Formula & Symmetry & System & Functional & Remark & Result & measured \\
\hline
Mg$_2$O$_6$ScW & No. 146 & - & WC & doubtful: it includes the strain energy of another functional's geometry & E$_{form}$ -2.71 eV/atom & - \\
CSi$_7$ & No. 25 & uniaxial strain ∥ [100]: -2.4% & PET-MAD-S 1.6 (machine-learned potential) & - & strain energy per atom 4.578 meV/atom; uniaxial tensile stress (negative in compression) -3.595 GPa & - \\
KNaSnSr & No. 216 & - & PBEsol & - & computed minimum direct band gap 0.860 eV & - \\
ClI$_3$Sb$_4$Se$_4$ & No. 8 & - & HSE06+D3(BJ) & - & computed E$_{gap}$ 1.13 eV & - \\
MgO & No. 166 & - & LDA & doubtful: it includes the strain energy of another functional's geometry & energy difference ΔE vs. the rock salt (B1) structure 62.17 meV/atom & - \\
Cl$_4$I$_2$Rb$_2$Te & No. 87 & at the lattice parameters of Cs$_2$TeCl$_4$I$_2$ & PBEsol & - & static dielectric constant κ 8.7 & - \\
Ga$_3$LaPt & No. 107 & - & PBEsol & - & mean atomic volume 19.6 Å^3/atom & - \\
Al4ZrSiO10 & Amm2 & - & DD-PBE0 & - & computed E$_{gap}$ 7.64 eV & - \\
Fe$_2$Ga$_3$Mn & No. 65 & - & PET-OMat-S (machine-learned potential) & - & E$_{form}$ -0.14 eV/atom & - \\
C$_6$Cu$_3$FeN$_6$ & No. 162 & - & PBEsol & - & E$_{form}$ 0.35 eV/atom & - \\
Pt$_2$S$_2$Te$_4$Zr & No. 156 & (0001) biaxial strain, ε = +1.5% & rVV10 & without LO-TO splitting & maximum zone-center phonon frequency (no LO-TO splitting) 268 1/cm & - \\
Mo$_5$Nb & No. 65 & - & r2SCAN+rVV10 & - & mean atomic volume 15.9 Å^3/atom & - \\
wurtzite ZnO & P63mc & -2.25% biaxial strain in the (10-10) plane & HSE06 & - & computed E$_{gap}$ 2.52 eV & unstrained ZnO (P63mc): band gap = 3.4 eV (298 K) \\
Ag$_2$BeSe$_4$Ti & No. 82 & at 3 GPa & CAM-B3LYP & without LO-TO splitting & maximum zone-center phonon frequency (no LO-TO splitting) 470 1/cm & - \\
Ta4AsP7 & P1 & - & optB88-vdW & doubtful: it includes the strain energy of another functional's geometry & E$_{form}$ -0.65 eV/atom & - \\
InPt$_2$Sc & No. 194 & - & PBEsol & - & lowest Γ-point phonon frequency excluding acoustic modes (imaginary reported as negative) 45.08 1/cm; basal-plane resistivity due to electron-phonon scattering at room temperature 21.49 μΩ·cm; e-ph resistivity at room temperature (I ∥ c) 31.55 μΩ·cm; electron-phonon coupling parameter 0.430; electron mean free path at room temperature 6.149 nm & - \\
Mg$_2$N$_2$OSSc$_2$ & No. 139 & - & PBEsol+D3(BJ)-ATM & - & mean atomic volume 11.9 Å^3/atom & - \\
ScPt2Ga & I-4m2 & - & AM05 & - & computed E$_{gap}$ 0.00 eV & - \\
CdTe$_4$Zn$_3$ & No. 160 & uniaxial strain ∥ [11$\bar{2}$0]: +4.5% & r2SCAN & - & computed E$_{gap}$ 1.24 eV & - \\
PtS & P42/mmc & +1% uniaxial strain along [100] & LDA & - & computed minimum direct band gap 0.319 eV & unstrained PtS (P42/mmc): optical gap = 0.8 eV (298 K) \\
Br$_2$F$_4$HfK$_2$ & No. 12 & - & PBEsol & - & static dielectric constant κ 5.8 & - \\
vacancy-ordered double perovskite Cl$_6$Rb$_2$Sn & - & uniaxial strain ∥ [001]: -2% & HSE06 & - & computed minimum direct band gap 3.847 eV & unstrained Cl6Rb2Sn (Fm-3m): optical gap = 4.42 eV (powder, diffuse reflectance) \\
AgAuNi$_2$ & No. 10 & - & r2SCAN+SOC & - & computed E$_{gap}$ 0.00 eV & - \\
TaTiW$_2$ & No. 12 & - & r2SCAN & - & theoretical density 15.08 g/cm3; mean nearest-neighbor separation 2.761 angstrom; unit cell dimension a 5.570 angstrom; b 9.002 angstrom; c lattice constant 2.786 angstrom; angle between the a and c axes of the conventional cell 110.0 deg & - \\